Calculated properties

AgCdSbO4 [I-4], on the lattice of AgZnSbO4; DFT-PBEsol (remark: without LO-TO splitting); top optical phonon: 707 cm-1
monoclinic NaO3 [P21, #4], -1% uniaxial strain along [001]; DFT-PBEsol (remark: without LO-TO splitting); top optical phonon: 1066 cm-1
tetragonal CaPtLi2 [P4/mmm, #123]; MACE-MPA-0 (machine-learned potential) (remark: without LO-TO splitting); top optical phonon: 364 cm-1
hexagonal TiSe [P-6m2, #187]; DFT-PBEsol (remark: without LO-TO splitting); top optical phonon: 293 cm-1
TiRhCuGa [F-43m], +2.4% biaxial strain in the (111) plane, other dimensions held; DFT-HSE06 (remark: without LO-TO splitting); top optical phonon: 226 cm-1
orthorhombic IrPt2Ni [Pmmm, #47]; DFT-r2SCAN (remark: doubtful; without LO-TO splitting); top optical phonon: 212 cm-1
cubic Al3BN4 [P-43m, #215], at 1.5 GPa; DFT-r2SCAN (remark: without LO-TO splitting); top optical phonon: 791 cm-1
monoclinic Mg2CdZnO4 [Cm, #8]; DFT-r2SCAN (remark: without LO-TO splitting); top optical phonon: 571 cm-1
rhombohedral InAl5N6 [R3, #146]; DFT-r2SCAN (remark: without LO-TO splitting); top optical phonon: 760 cm-1
rock salt HfC [Fm-3m, #225], +2% biaxial strain in the (111) plane; DFT-r2SCAN (remark: without LO-TO splitting); top optical phonon: 396 cm-1
L21 FeCo2Sn; DFT-PBEsol (remark: without LO-TO splitting); top optical phonon: 237 cm-1
tetragonal Ba2MgS2Br2 [I4/mmm, #139], +1% biaxial strain in the (100) plane; DFT-r2SCAN (remark: without LO-TO splitting); top optical phonon: 377 cm-1
rhombohedral PdCo2Sn4 [R-3m, #166]; DFT-PBEsol (remark: without LO-TO splitting); top optical phonon: 216 cm-1
α′-Ga2S3 [Cc, #9], at 2 GPa; DFT-r2SCAN (remark: without LO-TO splitting); top optical phonon: 411 cm-1; vs expt.: Ga2S3 (Cc) at ambient pressure: highest zone-centre phonon = 411 cm⁻¹ (powder, infrared spectroscopy)
orthorhombic RbHS [Cmcm, #63], -2% biaxial strain in the (001) plane; r2SCAN+D3(BJ) (remark: without LO-TO splitting); top optical phonon: 2631 cm-1
trigonal MgYIr2Ga2 [P-3m1, #164], +2% biaxial strain in the (0001) plane, other dimensions held; DFT-r2SCAN (remark: without LO-TO splitting); top optical phonon: 280 cm-1
trigonal Si3C [P-3m1, #164], +1% uniaxial strain along [11-20]; MEAM (force field) (remark: without LO-TO splitting); top optical phonon: 802 cm-1
cubic TiRuFeGe [F-43m, #216], -1.5% uniaxial strain along [001]; DFT-PBEsol (remark: without LO-TO splitting); top optical phonon: 283 cm-1
Bi2S3 [R-3c]; SOGGA (remark: without LO-TO splitting); top optical phonon: 286 cm-1
wurtzite ZnS [P63mc], +0.75% shear strain between [0001] and [1-100]; SG4 (remark: without LO-TO splitting); top optical phonon: 336 cm-1; vs expt.: unstrained ZnS (F-43m): highest zone-centre phonon = 278 cm⁻¹ (at 16 K, by Raman scattering)
cubic Ti3Mo5 [Im-3m, #229]; PET-OMat-S (machine-learned potential) (remark: without LO-TO splitting); top optical phonon: 271 cm-1
MoRh2Zn [P4/mmm]; PET-OMat-S (machine-learned potential) (remark: without LO-TO splitting); top optical phonon: 233 cm-1
orthorhombic Y2NiZnSi2 [Pmm2, #25], at 5 GPa; DFT-PBEsol (remark: doubtful: it relaxed to a cell whose proportions differ from the given one's by over 8%; without LO-TO splitting); top optical phonon: 379 cm-1
tetragonal Hf5Co3 [P4/mmm, #123]; DFT-PBEsol (remark: without LO-TO splitting); top optical phonon: 199 cm-1